{"compound": "cubic Al2Y", "space_group": "Fd-3m", "method": "PBEsol", "electronic density of states near the Fermi level (within about 0.2 eV) [states/eV per atom]": 0.599, "melting point [K]": 1793, "observed": "melting point 1758 K"}
{"compound": "tetragonal ZrHfO4", "space_group": "P-4m2", "system": "+2% axial strain in the [110] direction", "method": "PBEsol", "average transverse strain [%]": -0.367}
{"compound": "BiSbSe3", "system": "freestanding sheet", "method": "PBEsol", "remark": "without LO-TO splitting", "top zone-centre optical mode [1/cm]": 201}
{"compound": "CdBr2", "system": "freestanding sheet, strained +1.5% along both in-plane axes", "method": "PBE", "VBM depth below vacuum [eV]": 7.36}
{"compound": "tetragonal Ni6PtFe", "space_group": "P4/mmm", "method": "RPBE", "calculated electronic band gap [eV]": 0.00}
{"compound": "monoclinic AlGa2P3", "space_group": "Cc", "system": "+0.75% axial strain in the [001] direction", "method": "HSE06@PBE", "calculated smallest direct gap [eV]": 2.714}
{"compound": "cubic InB3N4", "space_group": "P-43m", "method": "PBE", "ΔHf [eV per atom]": -0.14}
{"compound": "cubic AlN", "space_group": "F-43m", "method": "RPBE+D4", "mean clamped-ion dielectric constant": 4.583, "orientationally averaged refractive index in the long-wavelength limit": 2.141, "Δn (ne − no)": 0.000, "observed": "electronic permittivity 4.2 (zinc blende); AlN (wurtzite, P63mc): refractive index 2.15 (300 K, infrared)"}
{"compound": "tetragonal Co2TiZrSb2", "space_group": "P-4m2", "method": "HSE03", "calculated smallest direct gap [eV]": 1.298}
{"compound": "rhombohedral AlYN2", "space_group": "R-3m", "method": "PBE", "hole effective mass (harmonic mean over directions) [mₑ]": 0.454}
{"compound": "trigonal Mg3Sb2", "space_group": "P-3m1", "system": "+1% (11-20) biaxial strain, out-of-plane dimension fixed", "method": "MS2", "energy relative to the unstrained structure [meV/atom]": 1.626, "average in-plane normal stress (+ tensile, − compressive) [GPa]": 1.000}
{"compound": "Fe4Hf3Si6", "space_group": "I4/mmm", "method": "PBE", "a-axis lattice constant [angstrom]": 3.779, "c-axis lattice parameter [angstrom]": 26.38}
{"compound": "cubic SnTiO3", "space_group": "Pm-3m", "system": "on the lattice of PbTiO3", "method": "PBEsol", "calculated smallest direct gap [eV]": 1.069}
{"compound": "orthorhombic Co5PtFeMn", "space_group": "Pmmm", "method": "r2SCAN", "electronic density of states near the Fermi level (within about 0.2 eV) [states/eV per atom]": 0.585, "spin polarization P close to the Fermi level [%]": -52.56, "highest spin magnetic moment among all atomic sites [Bohr magnetons]": 3.434}
{"compound": "MgZn3S4", "space_group": "P-43m", "method": "PET-MAD-S 1.6 (machine-learned potential)", "average volume per atom [Å³/atom]": 20.3}
{"compound": "orthorhombic Cd3AsBi", "space_group": "Cmme", "method": "PET-MAD-S 1.6 (machine-learned potential)", "remark": "without LO-TO splitting", "top zone-centre optical mode [1/cm]": 184}
{"compound": "orthorhombic AuAgLi3H5", "space_group": "Imm2", "method": "PBE+D3(BJ)", "remark": "doubtful", "hole effective mass (harmonic mean over directions) [mₑ]": 0.816}
{"compound": "beta-Li3PO4", "method": "PBE", "average volume per atom [Å³/atom]": 9.9, "observed": "volume 9.72 Å³/atom (diffraction)"}
{"compound": "trigonal SnSi2C3", "space_group": "P3m1", "method": "PBE", "ΔHf [eV per atom]": 0.36}
{"compound": "scheelite SrWO4", "space_group": "I41/a", "system": "at 2.5 GPa", "method": "HSE06@PBE", "calculated smallest direct gap [eV]": 6.345}
{"compound": "gamma-MgH2", "system": "under biaxial strain of +2% in the (001) plane", "method": "GW (G0W0@PBEsol)", "calculated smallest direct gap [eV]": 5.513}
{"compound": "tetragonal Al5PAs4", "space_group": "I-4", "method": "MACE-MPA-0 (machine-learned potential)", "lowest ω_opt(Γ) (< 0 if imaginary) [1/cm]": 117.3}
{"compound": "triclinic InAl2Sc3N6", "space_group": "P-1", "system": "P-1 site ordering, fraction of unlike pairs = 36%", "method": "PET-OMAD-S (machine-learned potential)", "E − E(Cm ordering) [meV/atom]": -7.935}
{"compound": "monoclinic NbTa2Te6", "space_group": "Cm", "system": "under biaxial strain of +1.5% in the (100) plane", "method": "PBE+D3(BJ)", "electronic density of states near the Fermi level (within about 0.2 eV) [states/eV per atom]": 0.390, "energy relative to the unstrained structure [meV/atom]": 2.618, "average in-plane normal stress (+ tensile, − compressive) [GPa]": 1.096}
{"compound": "cubic NiAsSe", "space_group": "P213", "method": "LDA", "electronic density of states near the Fermi level (within about 0.4 eV) [states/eV per atom]": 0.494}
{"compound": "tetragonal AlGa2PAs2", "space_group": "I-4m2", "method": "PET-MAD-S 1.6 (machine-learned potential)", "average volume per atom [Å³/atom]": 22.0}
{"compound": "monoclinic PbSi2", "space_group": "C2/m", "system": "under biaxial strain of -0.8% in the (001) plane", "method": "PBE", "a-axis lattice constant [angstrom]": 13.76, "b-axis length [angstrom]": 4.158, "c-axis lattice parameter [angstrom]": 6.073, "density [g/cm3]": 5.553, "mean nearest-neighbor separation [angstrom]": 2.460, "minimum first-shell coordination distance d_min of Pb [angstrom]": 2.675}
{"compound": "hexagonal CaCsBr3", "space_group": "P63/mmc", "method": "PBE+D3(BJ)", "average volume per atom [Å³/atom]": 37.0}
{"compound": "cubic LaH2", "system": "+0.75% axial strain in the [001] direction", "method": "PBEsol", "density [g/cm3]": 5.333, "mean nearest-neighbor separation [angstrom]": 2.424, "minimum first-shell coordination distance d_min of H [angstrom]": 2.424, "maximum distance from H to its first-shell neighbors [angstrom]": 2.424, "average transverse strain [%]": -0.269, "observed": "unstrained LaH2 (fcc, Fm-3m): density 5.14 g/cm³"}
{"compound": "orthorhombic MnIrO4", "space_group": "Cmmm", "method": "WC", "remark": "not the ground state", "calculated electronic band gap [eV]": 0.00}
{"compound": "trigonal Al2GaSc3N6", "space_group": "P3m1", "method": "PET-OMat-S (machine-learned potential)", "remark": "without LO-TO splitting", "top zone-centre optical mode [1/cm]": 754}
{"compound": "rhombohedral HfCs4GeCl12", "space_group": "R-3m", "method": "PBEsol", "remark": "doubtful", "hole effective mass (harmonic mean over directions) [mₑ]": 2.388}